r²SCAN predicts that LaIr3Si2 (P6/mmm) (-2% biaxial strain in the (0001) plane) has a strain energy per atom of 16.98 meV/atom and an average of the two in-plane principal stresses (tension taken as positive) of -8.106 GPa.

r²SCAN predicts that TaP (I4$_1$md) has a formation energy of -1.0 eV atom⁻¹.

PBE+U predicts that ZnCrMnO4 (C2/c) has a formation energy of -2.1 eV atom⁻¹.

GGA-PBE predicts that Zr3Sn3N8 (R3) has a mean atomic volume of 16 Å³/atom.

r²SCAN gives PbV2O4 (Cmmm) a largest atomic spin magnetic moment of 1.860 μB.

HSE06@PBE predicts that Zn$_3$S$_2$Se (I-4m2) has a theoretical bandgap energy of 2.8 eV.

LDA predicts that Hg$_6$Sn$_2$Se$_7$Te (Pm) has a mean atomic volume of 23 Å³/atom.

LDA gives Zn$_8$Se$_7$Te (R3m) (-0.75% strain applied along the [0001] axis) a theoretical smallest valence-to-conduction band gap at the same k-point of 0.483 eV.

PET-OMAD-S (machine-learned potential) predicts that GaYN$_2$ (P3m1) has a lowest Γ-point phonon frequency excluding acoustic modes (imaginary reported as negative) of 25.65 1/cm.

PBE0@PBE gives 2H-WSe$_2$ (biaxially strained by +2.4% in the (0001) plane) a theoretical bandgap energy of 1.9 eV. Experimentally, WSe2 (P63/mmc) has a band gap of 1.2 eV (n-type).

MACE-MPA-0 (machine-learned potential) predicts that δ-H$_3$AlO$_3$ (biaxially strained by -2% in the (001) plane) has a mean atomic volume of 7 Å³/atom. Measurements on unstrained H3AlO3 (P21/c) find a volume of 7.64 Å³/atom (diffraction).

LAK gives ScBi$_2$FeO$_6$ (R3) (under biaxial strain of +2.25% in the (0001) plane, other dimensions fixed) (remark: not the ground state) a magnetic moment of 0.5 Bohr magnetons per atom.

GGA-PBE predicts that Pt3Al (Pm-3m) has a formation energy of -0.7 eV atom⁻¹. Measurements on Pt3Al (P4/mbm) find a formation enthalpy of -280 kJ/mol (quoted from the de Boer 1988 and Pretorius 1991 compilations).

GGA-PBEsol predicts that RbBi$_2$ (Fd-3m) (remark: doubtful: the k-mesh, or the interpolation on it, may be too coarse) has a density of electronic states g(E) within roughly 0.2 eV on either side of the Fermi level of 0.661 states/eV per atom.

GGA-PBEsol predicts that BaCaZr2O6 (Fm-3m) has a bulk modulus B of 165 GPa.

PET-OMat-S (machine-learned potential) predicts that CoNiCu2 (P3m1) (-0.8% biaxial strain in the (0001) plane) has a strain energy per atom of 1.619 meV/atom and an average of the two in-plane principal stresses (tension taken as positive) of -2.954 GPa.

rev-vdW-DF2 predicts that GeGa$_2$Sb$_2$Te$_7$ (P3m1) has a mean atomic volume of 29 Å³/atom.

TPSS predicts that HfTaC2 (R-3m) (-1.5% biaxial strain in the (0001) plane) has a density of electronic states g(E) within roughly 0.2 eV on either side of the Fermi level of 0.221 states/eV per atom, a strain energy per atom of 10.17 meV/atom and an average of the two in-plane principal stresses (tension taken as positive) of -9.297 GPa.

GGA-PBE gives NbN (I4$_1$md) an arithmetic mean of the Voigt and Reuss shear moduli of 232.1 GPa, an aggregate Young's modulus Y (VRH) of 558.4 GPa, an elastic constant C$_{11}$ of 687.1 GPa, an elastic constant C$_{12}$ of 141.8 GPa and an elastic constant C$_{13}$ of 139.4 GPa. Experimentally, NbN (hexagonal epsilon, P63/mmc) has a shear modulus of 201 GPa (ceramic, 300 K, ultrasonic measurements). Experimentally, NbN (ε, hexagonal, P63/mmc) has a Young's modulus of 483.4 GPa.

PBE+U predicts that Na$_3$Cr$_2$FeO$_6$ (C2/m) has a mean atomic volume of 11 Å³/atom.

r²SCAN gives ScTiAl$_2$O$_6$ (I-42m) (at 5 GPa) a magnetic moment of 0.1 Bohr magnetons per atom.

GGA-PBEsol predicts that CdZnAl4O8 (F-43m) has an arithmetic mean of the Voigt and Reuss shear moduli of 81.89 GPa, an aggregate Young's modulus Y (VRH) of 215.4 GPa, an elastic constant C$_{11}$ of 262.0 GPa, an elastic constant C$_{12}$ of 160.2 GPa and an elastic constant C$_{44}$ of 112.7 GPa.

r²SCAN predicts that LiNbO$_2$ (P-3m1) (remark: doubtful: it includes the strain energy of another functional's geometry) has an energy per atom referenced to the P63/mmc atomic arrangement of 524.1 meV/atom.

LDA gives α-Mg$_3$Sb$_2$ (keeping the Mg$_3$Bi$_2$ lattice) an arithmetic mean of the Voigt and Reuss shear moduli of 13.20 GPa, an aggregate Young's modulus Y (VRH) of 35.14 GPa, an elastic constant C$_{11}$ of 66.34 GPa, an elastic constant C$_{12}$ of 30.56 GPa, an elastic constant C$_{13}$ of 14.01 GPa and an elastic constant C$_{33}$ of 64.48 GPa. In the lab, unstrained Mg3Sb2 (P-3m1) shows a shear modulus of 15.7 GPa (resonant ultrasound spectroscopy) and a Young's modulus of 41 GPa (approximate value).